DFT results

GaIn2B2As5 (space group Cm)
functional: N12
remark: doubtful: the gap is so narrow that the bands may be inverted
electron effective mass: 0.24 m_e

ordered Sc0.25Ga0.25Al0.5N (space group Cmmm)
functional: DFT-HSE06
calculated smallest direct gap: 3.585 eV

MnP-type PtSi
functional: rVV10
density of states within about 0.2 eV of the Fermi level: 0.243 states/eV per atom

RhAl3 (space group Pm-3n)
functional: optB88-vdW
density of states within about 0.2 eV of the Fermi level: 0.185 states/eV per atom

YScAlN3 (space group C2/m)
functional: r²SCAN+SOC
calculated band gap: 0.78 eV

B4P2AsSb (space group R3m), at 12 gigapascals
functional: DFT-r2SCAN
volume: 12.8 Å³/atom

Sn2TeSe4S2 (space group C2)
functional: r²SCAN+D3(BJ)
volume: 25.9 Å³/atom

GaSb (space group R-3m), +1% uniaxial deformation along [0001]
functional: DFT-HSE06
calculated band gap: 0.48 eV
lab value: unstrained GaSb (F-43m): band gap = 0.8 eV (80 K, optical absorption edge)